[PBEsol] trigonal K₂Sb₂Al₂O₇ [P3̄m1], [11̄00], [0001] shear strain component = +2.4%: calculated band gap = 3.38 eV
[HSE06] orthorhombic Li₂PtO₂ [Immm], fixed Li₂NiO₂ cell: calculated band gap = 2.35 eV
[PBE] HfMoC2 [P4/mmm]: calculated band gap = 0.00 eV
[GLLB-SC] rock-salt NaCl [Fm-3m], -3% uniaxial strain along [111]: calculated band gap = 9.39 eV; vs expt.: unstrained NaCl (cubic, Fm-3m): band gap = 8.8 eV
[PBE] monoclinic Ta₅MoC₆ [C2/m], P = 20 GPa: calculated band gap = 0.00 eV
[revPBE] half-Heusler YNiBi [F-43m]: calculated band gap = 0.29 eV
[LDA] Cu2Sb [P4/nmm], -1.5% biaxial strain in the (001) plane: calculated band gap = 0.00 eV; vs expt.: unstrained Cu2Sb (P4/nmm): band gap = 0 eV (a metal, no gap)
[r2SCAN] tetragonal Sr₂AlNbO₆ [P4/mmm]: calculated band gap = 0.80 eV
[PBE] Co2ZrSi6 [P-3m1], -2% biaxial strain in the (11-20) plane: calculated band gap = 0.00 eV
[revPBE] monoclinic La₂AlLuO₆ [Pm]: calculated band gap = 3.60 eV
[HSE06@PBE] orthorhombic ordered W₀.₅Mo₀.₅Se₂ [Pmma]: calculated band gap = 1.34 eV; vs expt.: W0.5Mo0.5Se2 (monolayer, P63/mmc): optical gap = 1.57 eV (monolayer, 300 K, photoluminescence)
[PBEsol] trigonal ScInSe₃ [P3m1]: calculated band gap = 1.02 eV
[HSE06] tetragonal CaPbTi₂O₆ [P4mm]: calculated band gap = 3.24 eV
[PBE0@PBE] monoclinic Ga₂B₃N₃P₂ [Cm]: calculated band gap = 2.55 eV
[r2SCAN] rhombohedral Y₂ZnP₂Br₂ [R3m]: calculated band gap = 0.48 eV
[PBE] monoclinic ordered In₀.₅Ga₀.₂₅Al₀.₂₅As [Cm] (remark: doubtful: the gap is so narrow that the bands may be crossed or inverted): calculated band gap = 0.04 eV